[SevenNet-0 (machine-learned potential)] Fe3Co8Pd2 in C2/m: G_Hill = 54.91 GPa, VRH Young's modulus = 149.8 GPa, ω_max(Γ) of the simulation cell = 265.9 cm-1, VRH Poisson's ratio = 0.364, aggregate compressional wave velocity VP = 5.268 km s⁻¹, transverse wave speed cT in a polycrystalline solid = 2.435 km s⁻¹
[EAM (force field)] NiPtAl in Pnma, #62 (remark: doubtful: it relaxed to a cell whose proportions differ from the given one's by over 8%): G_Hill = 46.76 GPa, VRH Young's modulus = 128.1 GPa, ω_max(Γ) of the simulation cell = 313.5 cm-1, formation energy referenced to the Pnma phases of Ni2Al and Pt2Al = -59.10 meV/atom, VRH Poisson's ratio = 0.369, aggregate compressional wave velocity VP = 4.457 km s⁻¹
[MACE-MPA-0 (machine-learned potential)] Nb8BC3 in C2/m, #12: G_Hill = 77.32 GPa, VRH Young's modulus = 209.2 GPa, ω_max(Γ) of the simulation cell = 572.2 cm-1, formation energy referenced to the Pnnm phases of Nb2C and Nb2B = -2.540 meV/atom, VRH Poisson's ratio = 0.353, aggregate compressional wave velocity VP = 6.644 km s⁻¹
[MACE-MPA-0 (machine-learned potential)] Sr2AlGeAs in P21/m, #11: G_Hill = 15.88 GPa, VRH Young's modulus = 40.98 GPa, ω_max(Γ) of the simulation cell = 364.5 cm-1, VRH Poisson's ratio = 0.291, aggregate compressional wave velocity VP = 3.724 km s⁻¹, transverse wave speed cT in a polycrystalline solid = 2.023 km s⁻¹
[PET-OMat-S (machine-learned potential)] AuZn5 in P-62m, #189: G_Hill = 22.85 GPa, VRH Young's modulus = 62.24 GPa, stiffness matrix element C11 = 147.6 GPa, stiffness matrix element C12 = 70.36 GPa, stiffness matrix element C13 = 76.99 GPa, stiffness matrix element C33 = 66.11 GPa
[PET-OMAD-S (machine-learned potential)] Ag2Zn2Sn in P4/mbm: G_Hill = 19.42 GPa, VRH Young's modulus = 54.16 GPa, stiffness matrix element C11 = 97.84 GPa, stiffness matrix element C12 = 87.26 GPa, stiffness matrix element C13 = 61.29 GPa, stiffness matrix element C33 = 155.7 GPa
[PET-OMat-S (machine-learned potential)] CoGe in R-3m: G_Hill = 20.05 GPa, VRH Young's modulus = 57.53 GPa, VRH Poisson's ratio = 0.434, aggregate compressional wave velocity VP = 4.454 km s⁻¹, transverse wave speed cT in a polycrystalline solid = 1.517 km s⁻¹, Debye temperature from elastic constants = 221.1 K [experiment: CoGe (P213): Debye temperature = 403 K (calorimetric, T^3 term of the low-temperature heat capacity)]
[DFT (PBEsol)] Al4B2As3Sb3 in Cm, #8: G_Hill = 43.13 GPa, VRH Young's modulus = 108.2 GPa, VRH Poisson's ratio = 0.254, Vickers hardness HV from an empirical formula = 6.513 GPa
[r2SCAN meta-GGA] Ba2CaO3 in Immm, #71: G_Hill = 43.31 GPa, VRH Young's modulus = 110.3 GPa, VRH Poisson's ratio = 0.274, aggregate compressional wave velocity VP = 5.093 km s⁻¹, transverse wave speed cT in a polycrystalline solid = 2.841 km s⁻¹, Debye temperature from elastic constants = 354.7 K
[DFT (PBEsol)] ordered Sn0.25Ge0.75S0.25Te0.75 in Pm, #6: G_Hill = 27.74 GPa, VRH Young's modulus = 68.30 GPa, VRH Poisson's ratio = 0.231, aggregate compressional wave velocity VP = 3.638 km s⁻¹, transverse wave speed cT in a polycrystalline solid = 2.151 km s⁻¹, Debye temperature from elastic constants = 239.4 K
[DFT (PBEsol)] KLiMgO2 in C2/m: G_Hill = 30.22 GPa, VRH Young's modulus = 77.42 GPa, VRH Poisson's ratio = 0.281, aggregate compressional wave velocity VP = 6.139 km s⁻¹, transverse wave speed cT in a polycrystalline solid = 3.387 km s⁻¹
[MACE-MPA-0 (machine-learned potential)] CsRb3Sc4S8 in R3m: G_Hill = 25.30 GPa, VRH Young's modulus = 63.93 GPa, stiffness matrix element C11 = 79.56 GPa, stiffness matrix element C12 = 29.02 GPa, stiffness matrix element C13 = 21.22 GPa, stiffness matrix element C33 = 104.3 GPa
[PET-OMat-S (machine-learned potential)] Y2Fe2In in P2/m, #10: G_Hill = 36.52 GPa, VRH Young's modulus = 94.50 GPa, VRH Poisson's ratio = 0.294, aggregate compressional wave velocity VP = 4.420 km s⁻¹, transverse wave speed cT in a polycrystalline solid = 2.389 km s⁻¹, Debye temperature from elastic constants = 287.8 K
[PET-OMat-S (machine-learned potential)] NiCo3Al2 in P4/mmm, #123: G_Hill = 83.75 GPa, VRH Young's modulus = 216.5 GPa, stiffness matrix element C11 = 221.0 GPa, stiffness matrix element C12 = 153.1 GPa, stiffness matrix element C13 = 147.2 GPa, stiffness matrix element C33 = 230.2 GPa
[SevenNet-0 (machine-learned potential)] TaPt3Ni in C2/c, #15: G_Hill = 50.18 GPa, VRH Young's modulus = 139.9 GPa, VRH Poisson's ratio = 0.394, aggregate compressional wave velocity VP = 3.989 km s⁻¹, transverse wave speed cT in a polycrystalline solid = 1.668 km s⁻¹, Debye temperature from elastic constants = 226.8 K
[PET-OMat-S (machine-learned potential)] ordered Pt2CuIn0.5Ga0.5 in I4/mmm, #139: G_Hill = 64.99 GPa, VRH Young's modulus = 173.6 GPa, ω_max(Γ) of the simulation cell = 220.8 cm-1, formation energy referenced to the P4/mmm phases of Pt2CuGa and Pt2CuIn = 18.88 meV/atom, VRH Poisson's ratio = 0.335, aggregate compressional wave velocity VP = 4.186 km s⁻¹
[Stillinger-Weber (force field)] Cd4HgS4Te in Cm: G_Hill = 32.45 GPa, VRH Young's modulus = 81.97 GPa, VRH Poisson's ratio = 0.263, aggregate compressional wave velocity VP = 4.213 km s⁻¹, transverse wave speed cT in a polycrystalline solid = 2.389 km s⁻¹, Debye temperature from elastic constants = 265.4 K
[PET-MAD-S 1.6 (machine-learned potential)] LiGaS2 (lithium gallium disulfide) in I-42d, #122: G_Hill = 23.54 GPa, VRH Young's modulus = 60.43 GPa, stiffness matrix element C11 = 66.29 GPa, stiffness matrix element C12 = 30.52 GPa, stiffness matrix element C13 = 39.88 GPa, stiffness matrix element C33 = 66.47 GPa
[SevenNet-0 (machine-learned potential)] Li3Hg2In3Se3S5 in P1, #1: G_Hill = 13.61 GPa, VRH Young's modulus = 36.00 GPa, ω_max(Γ) of the simulation cell = 315.4 cm-1, formation energy referenced to the P-4 phases of Li3Hg2In3Se8 and Li3Hg2In3S8 = 5.899 meV/atom, VRH Poisson's ratio = 0.323, aggregate compressional wave velocity VP = 3.321 km s⁻¹
[PET-OMat-S (machine-learned potential)] HfTiSi in P-62m: G_Hill = 74.17 GPa, VRH Young's modulus = 188.6 GPa, stiffness matrix element C11 = 230.9 GPa, stiffness matrix element C12 = 85.86 GPa, stiffness matrix element C13 = 104.6 GPa, stiffness matrix element C33 = 188.8 GPa
[PET-OMat-S+D3(BJ) (machine-learned potential)] Na2HfI6 in R-3: G_Hill = 7.29 GPa, VRH Young's modulus = 18.33 GPa, stiffness matrix element C11 = 25.65 GPa, stiffness matrix element C12 = 9.24 GPa, stiffness matrix element C13 = 6.26 GPa, stiffness matrix element C33 = 19.72 GPa
[PET-OMat-S (machine-learned potential)] La2LuNiAl3Ge2 in Amm2, #38: G_Hill = 36.69 GPa, VRH Young's modulus = 94.65 GPa, ω_max(Γ) of the simulation cell = 301.1 cm-1, formation energy referenced to the P-62m phases of Lu3NiAl3Ge2 and La3NiAl3Ge2 = 7.000 meV/atom, VRH Poisson's ratio = 0.290, aggregate compressional wave velocity VP = 4.380 km s⁻¹
[DFT (PBEsol)] Pb2SnS2Se in P-3m1: G_Hill = 32.21 GPa, VRH Young's modulus = 81.43 GPa, stiffness matrix element C11 = 98.34 GPa, stiffness matrix element C12 = 29.58 GPa, stiffness matrix element C13 = 44.79 GPa, stiffness matrix element C33 = 82.89 GPa
[PET-MAD-S 1.6 (machine-learned potential)] La2AgSi in P21/m, #11: G_Hill = 18.66 GPa, VRH Young's modulus = 50.59 GPa, VRH Poisson's ratio = 0.356, aggregate compressional wave velocity VP = 3.652 km s⁻¹, transverse wave speed cT in a polycrystalline solid = 1.728 km s⁻¹, Debye temperature from elastic constants = 191.8 K
[SevenNet-0 (machine-learned potential)] ordered YAs0.2Sb0.8 in I4/mmm, #139: G_Hill = 22.91 GPa, VRH Young's modulus = 61.20 GPa, stiffness matrix element C11 = 89.03 GPa, stiffness matrix element C12 = 64.23 GPa, stiffness matrix element C13 = 30.13 GPa, stiffness matrix element C33 = 132.5 GPa
[PET-OMat-S (machine-learned potential)] TaTi3Ru2Rh2Co4Al4 in Fmm2, #42: G_Hill = 81.02 GPa, VRH Young's modulus = 213.1 GPa, ω_max(Γ) of the simulation cell = 362.6 cm-1, formation energy referenced to the P-4m2 phases of Ti2RuRhCo2Al2 and Ta2RuRhCo2Al2 = 0.542 meV/atom, VRH Poisson's ratio = 0.315, aggregate compressional wave velocity VP = 6.029 km s⁻¹
[PET-OMAD-S (machine-learned potential)] wurtzite-stannite Ag2ZnGeS4: G_Hill = 20.73 GPa, VRH Young's modulus = 56.29 GPa, VRH Poisson's ratio = 0.357, aggregate compressional wave velocity VP = 4.413 km s⁻¹, transverse wave speed cT in a polycrystalline solid = 2.079 km s⁻¹, Debye temperature from elastic constants = 253.1 K
[DFT (PBEsol)] ordered Na0.5Li0.5B6C in Pm, #6: G_Hill = 182.3 GPa, VRH Young's modulus = 417.6 GPa, ω_max(Γ) of the simulation cell = 1469 cm-1, formation energy referenced to the Amm2 phases of LiB6C and NaB6C = 0.371 meV/atom, VRH Poisson's ratio = 0.145, aggregate compressional wave velocity VP = 13.30 km s⁻¹
[EAM (force field)] body-centered cubic molybdenum: G_Hill = 123.7 GPa, VRH Young's modulus = 320.4 GPa, stiffness matrix element C11 = 449.4 GPa, stiffness matrix element C12 = 167.1 GPa, stiffness matrix element C44 = 113.2 GPa, VRH Poisson's ratio = 0.295 [experiment: shear modulus = 119.49 GPa (298 K), Young's modulus = 324 GPa (bcc), C11 = 462 GPa (single crystal, 300 K), C12 = 176 GPa (single crystal, 293 K, ultrasonic), C44 = 110 GPa (single crystal, 293 K, ultrasonic), Poisson's ratio = 0.32 (isotropic)]
[HSE06 hybrid DFT] Al2SnSe in I-42d: G_Hill = 27.94 GPa, VRH Young's modulus = 71.10 GPa, stiffness matrix element C11 = 75.80 GPa, stiffness matrix element C12 = 42.73 GPa, stiffness matrix element C13 = 37.96 GPa, stiffness matrix element C33 = 79.63 GPa
[EAM (force field)] Pt3AgCu8 in C2/m, #12: G_Hill = 38.46 GPa, VRH Young's modulus = 105.6 GPa, VRH Poisson's ratio = 0.373, aggregate compressional wave velocity VP = 3.771 km s⁻¹, transverse wave speed cT in a polycrystalline solid = 1.696 km s⁻¹, Debye temperature from elastic constants = 245.8 K
[PET-OMat-S (machine-learned potential)] MnRhNiAl in F-43m, #216: G_Hill = 60.07 GPa, VRH Young's modulus = 161.6 GPa, stiffness matrix element C11 = 203.6 GPa, stiffness matrix element C12 = 158.9 GPa, stiffness matrix element C44 = 113.4 GPa, VRH Poisson's ratio = 0.345